First-principles data

Crystal; Space group; Case; Method; Remark; Result; measured
orthorhombic tridymite (SiO2); C2221; (110) surface, 13.2 Å film; HSE06@PBE; -; ionization potential 7.89 eV; SiO2 (amorphous): ionisation energy 9.4 eV
BaSn₃; P6₃/mmc, no. 194; -; DFT (PBEsol); -; density of states within about 0.4 eV of the Fermi level 0.476 states/eV per atom; -
wurtzite ZnO; -; (101̄0) surface plane, thickness t = 11.2 Å; SevenNet-l3i5 (machine-learned potential); -; surface energy 0.85 J/m2; -
HfTiN₂; P4/mmm, no. 123; Cl dopant on a N site (ClN) (next to 4 Hf and 2 Ti), (001)-oriented, in-plane biaxial strain of +2%, 1 of 16 sites doped; DFT (PBEsol); -; "lattice constant a 3.158 Å; lattice constant c 4.384 Å; mean distance from the doped site to its 6 nearest neighbours 2.427 Å; change in volume per atom 1.063 %"; -
Tl₂Ga₂Se₃Te; P3m1, no. 156; Hg dopant on a Tl site (HgTl) (next to 3 Se and 1 Tl), 1 out of 8; PBE+D3+U; doubtful; "net spin moment of the cell 0.000 μB; largest spin moment on one atom 0.000 μB"; -
Nb₃Ag; P2/m, no. 10; neutral Ag antisite on the Nb site (AgNb) (site 1 of 2), Nb-rich limit, 32-atom supercell; PET-OMAD-S (machine-learned potential); -; formation energy -0.10 eV; -
BaHCl; -; film with its surfaces parallel to the (100) planes, t ≈ 9 Å, outermost Ba atoms replaced with Pb; PBE0@PBE; -; calculated band gap 3.63 eV; -
MgSnGeO₅; Amm2, no. 38; N dopant on an O site (NO) (site 6 of 6), 1 out of 30; DFT (r2SCAN); -; "lattice constant a 10.02 Å; lattice constant b 3.802 Å; lattice constant c 10.01 Å; mean distance from the doped site to its 3 nearest neighbours 2.032 Å; change in volume per atom 0.954 %"; -
BaSr₂Ti₃O₉; P4/mmm, no. 123; neutral Sr vacancy (VSr), supercell size: 30 atoms; DFT (r2SCAN); doubtful: the cell's symmetry or starting geometry may have kept it from a lower structure; largest spin moment on one atom 0.168 μB; -
In₃As₂Sb; P3m1, no. 156; Ge dopant on a Sb site (GeSb), 1 out of 4; PET-OMat-S (machine-learned potential); -; substitution energy 0.61 eV; -
MgPb; Pmma, no. 51; (100) surface plane, thickness t = 10.7 Å; DFT (r2SCAN); doubtful: it includes the strain energy of another functional's geometry; surface energy 0.37 J/m2; -
ZB InP; -; (110) surface plane, thickness t = 10.4 Å; WC; -; ionization potential 5.18 eV; ionisation energy 5.85 eV ((110) face, photoemission)
Ti₃In; Imm2, no. 44; -; DFT (PBEsol); -; "density 6.080 g/cm³; mean distance to the nearest neighbour 2.890 Å; lattice constant a 2.933 Å; lattice constant b 9.531 Å; lattice constant c 5.050 Å; mean distance from Ti to its 12 nearest neighbours 2.924 Å"; -
zinc-blende BP; -; (110) surface plane, thickness t = 6.4 Å; DFT (PBE); -; ionization potential 5.77 eV; -
CuFeOSe; P3m1, no. 156; (112̄0) surface plane, thickness t = 3.5 Å; revPBE; not the ground state; work function 4.68 eV; -
Pt₂SSe₃; P3m1, no. 156; -; SCAN; -; density of states within about 0.4 eV of the Fermi level 0.157 states/eV per atom; -